Simulation summary

| compound | symmetry | system | observed | functional | remark | result |
|---|---|---|---|---|---|---|
| MgBaAsF | P4/nmm | substitutional silicon on the arsenic site (SiAs), 1-in-8 replacement | - | HSE06 | - | theoretical maximum gap around the Fermi energy 1.318 eV; theoretical energy gap between occupied and unoccupied states 0.000 eV |
| Zn₂Cu₂Ca₃P₄ | P3̄m1 | substitutional antimony on the phosphorus site (SbP) (3-fold site), 1-in-12 replacement | - | HISS | - | theoretical maximum gap around the Fermi energy 0.823 eV; theoretical energy gap between occupied and unoccupied states 0.823 eV |
| Zn₂HgSe₂Te | P3m1 | - | - | r2SCANh | - | theoretical maximum gap around the Fermi energy 0.930 eV; theoretical energy gap between occupied and unoccupied states 0.930 eV |
| VKS₂O₈ | R3̄ | neutral sulfur self-interstitial (Sᵢ), calculated in a cell of 36 atoms | - | r2SCAN | - | theoretical maximum gap around the Fermi energy 1.096 eV; theoretical energy gap between occupied and unoccupied states 0.414 eV |
| ZnCdTe₂ | P3m1 | neutral zinc-on-cadmium antisite defect (ZnCd), calculated in a cell of 36 atoms | - | HISS+SOC | - | theoretical maximum gap around the Fermi energy 1.705 eV; theoretical energy gap between occupied and unoccupied states 1.705 eV |
| SnGa₂ZnN₄ | I4̄ | neutral tin-on-zinc antisite defect (SnZn), calculated in a cell of 40 atoms | - | HSE06 | - | theoretical maximum gap around the Fermi energy 1.486 eV; theoretical energy gap between occupied and unoccupied states 0.204 eV |
| CdHg5SeTe5 | P1 | - | - | HISS | - | theoretical maximum gap around the Fermi energy 0.339 eV; theoretical energy gap between occupied and unoccupied states 0.339 eV |
| CrAlF6 | R-3 | - | - | PBEsol | - | theoretical maximum gap around the Fermi energy 1.982 eV; theoretical energy gap between occupied and unoccupied states 1.982 eV |
| CsLaCdTe3 | Cmcm | - | - | B1WC | - | theoretical maximum gap around the Fermi energy 2.573 eV; theoretical energy gap between occupied and unoccupied states 2.573 eV |
| monoclinic tungstia | P2₁/c | - | band gap 2.7 eV (n-type) | HSE06 | - | theoretical maximum gap around the Fermi energy 2.950 eV; theoretical energy gap between occupied and unoccupied states 2.950 eV |
| alpha-PbO2-type tin(IV) oxide | Pbcn | substitutional silver on the tin site (AgSn), 1-in-8 replacement | SnO2 (Pbcn): band gap 3.74 eV (film, optical transmission) | r2SCAN+D3(BJ)-ATM | doubtful | theoretical maximum gap around the Fermi energy 0.618 eV |
| Cd4Se3Te | P-4m2 | Cl substituting for Se (site 2 of 2), 1 in 12 | - | HSE06 | - | theoretical maximum gap around the Fermi energy 1.123 eV; theoretical energy gap between occupied and unoccupied states 0.000 eV |
| TlK₂Cl₃ | Immm | neutral potassium-on-thallium antisite defect (KTl), calculated in a cell of 30 atoms | - | TPSSh | - | theoretical maximum gap around the Fermi energy 5.069 eV; theoretical energy gap between occupied and unoccupied states 5.069 eV |
| CoAgK₂H₆ | P3̄m1 | neutral cobalt self-interstitial (Coᵢ), calculated in a cell of 30 atoms | - | HSE06 | - | theoretical maximum gap around the Fermi energy 1.346 eV; theoretical energy gap between occupied and unoccupied states 0.344 eV; net magnetic moment of the simulation cell (spin only) 3 μB; largest atomic spin magnetic moment 1.454 μB |
| LaBSiO₅ stillwellite | P3₁ | neutral helium interstitial defect (Heᵢ), calculated in a cell of 24 atoms | - | PBEsol | doubtful: the cells may differ in a second way, such as a distortion that only some of them made, so their differences needn't come from the stated change | theoretical maximum gap around the Fermi energy 4.767 eV; theoretical energy gap between occupied and unoccupied states 4.767 eV |
| SrAgVO4 | P21/m | neutral Sr vacancy, 28-atom cell | - | HSE06 | - | theoretical maximum gap around the Fermi energy 2.727 eV; theoretical energy gap between occupied and unoccupied states 0.935 eV; net magnetic moment of the simulation cell (spin only) 0.000 μB; largest atomic spin magnetic moment 0.478 μB |
| rhombohedral LaAlO3 | R-3c | - | band gap 5.6 eV (perovskite) | LDA | - | theoretical maximum gap around the Fermi energy 3.879 eV; theoretical energy gap between occupied and unoccupied states 3.879 eV |
| zircon-type hafnium(IV) silicate | - | substitutional iron on the silicon site (FeSi), 1-in-8 replacement | undoped HfSiO4 (amorphous): band gap 6.0 eV | LDA | - | theoretical maximum gap around the Fermi energy 2.362 eV; theoretical energy gap between occupied and unoccupied states 0.127 eV |
| Cs2MgH4 | I4/mmm | neutral O interstitial, 63-atom cell | - | r2SCANh | - | theoretical maximum gap around the Fermi energy 4.154 eV; theoretical energy gap between occupied and unoccupied states 4.154 eV |
| AuNaC₂ | P4/mmm | substitutional zinc on the gold site (ZnAu), 1-in-16 replacement | - | HSE06 | - | theoretical maximum gap around the Fermi energy 1.924 eV; theoretical energy gap between occupied and unoccupied states 0.000 eV |
| AlInP₂ | Pmm2 | - | In0.5Al0.5P (zincblende random alloy, F-43m): smallest direct gap 2.6 eV (film, low-temperature optical absorption) | RS-DDH | - | theoretical maximum gap around the Fermi energy 2.164 eV; theoretical energy gap between occupied and unoccupied states 2.164 eV |
| SnGa₂MgN₄ | I4̄2m | substitutional lead on the tin site (PbSn), 1-in-4 replacement | - | r2SCAN | - | theoretical maximum gap around the Fermi energy 1.392 eV; theoretical energy gap between occupied and unoccupied states 1.392 eV |
| BaMoO4 | I41/amd | P substituting for O, 1 in 32 | undoped BaMoO4 (scheelite, I41/a): optical gap 4.5 eV (powder, ball-milled 5 h at 500 rpm, crystallite size 24 nm, UV-Vis absorption) | HSE06 | - | theoretical maximum gap around the Fermi energy 1.516 eV; theoretical energy gap between occupied and unoccupied states 1.516 eV; net magnetic moment of the simulation cell (spin only) 1 μB; largest atomic spin magnetic moment 0.417 μB |
| Sr2Bi2O5 | Pnma | Si substituting for Bi (site 2 of 2), 1 in 8 | - | HSE06 | - | theoretical maximum gap around the Fermi energy 1.230 eV; theoretical energy gap between occupied and unoccupied states 1.208 eV; net magnetic moment of the simulation cell (spin only) 1 μB; largest atomic spin magnetic moment 0.172 μB |
| Sn₂NiFeV₂ | I4̄2d | neutral nickel monovacancy (v_Ni), calculated in a cell of 24 atoms | - | vdW-DF3-opt2 | - | theoretical maximum gap around the Fermi energy 0.217 eV; theoretical energy gap between occupied and unoccupied states 0.217 eV |
| Pb7S2Se2Te3 | C2/m | neutral Li interstitial, 42-atom cell | - | HSE06 | - | theoretical maximum gap around the Fermi energy 0.835 eV; theoretical energy gap between occupied and unoccupied states 0.000 eV |
| Al₃PAsSb | C222₁ | neutral antimony-on-phosphorus antisite defect (SbP), calculated in a cell of 24 atoms | - | HSE06 | - | theoretical maximum gap around the Fermi energy 1.550 eV; theoretical energy gap between occupied and unoccupied states 1.550 eV |
| AlLaGeO₅ | C2/c | - | - | HSE06 | - | theoretical maximum gap around the Fermi energy 5.488 eV; theoretical energy gap between occupied and unoccupied states 5.488 eV |
| Cd₄Mg₂SeTe₅ | P3m1 | neutral cadmium-on-tellurium antisite defect (CdTe) (site 2 of 5), calculated in a cell of 48 atoms | - | r2SCAN | - | theoretical maximum gap around the Fermi energy 0.794 eV |
| pseudobrookite magnesium dititanate | - | substitutional phosphorus on the oxygen site (PO) (next to 1 Mg and 3 Ti), 1-in-30 replacement | undoped MgTi2O5 (pseudobrookite, Cmcm): band gap 3.4 eV | HISS | - | theoretical maximum gap around the Fermi energy 2.790 eV; theoretical energy gap between occupied and unoccupied states 2.790 eV; net magnetic moment of the simulation cell (spin only) 1 μB; largest atomic spin magnetic moment 0.496 μB |
| Hf2ZrS4Se2 | - | neutral Se vacancy (next to 1 Hf and 2 Zr) in a sheet, 27-atom cell | - | HSE06 | - | theoretical maximum gap around the Fermi energy 1.449 eV; largest atomic spin magnetic moment 0.462 μB |
| SrTa4O11 | P6322 | Si substituting for O (site 3 of 3), 1 in 22 | - | r2SCAN | - | theoretical maximum gap around the Fermi energy 2.394 eV; theoretical energy gap between occupied and unoccupied states 0.761 eV |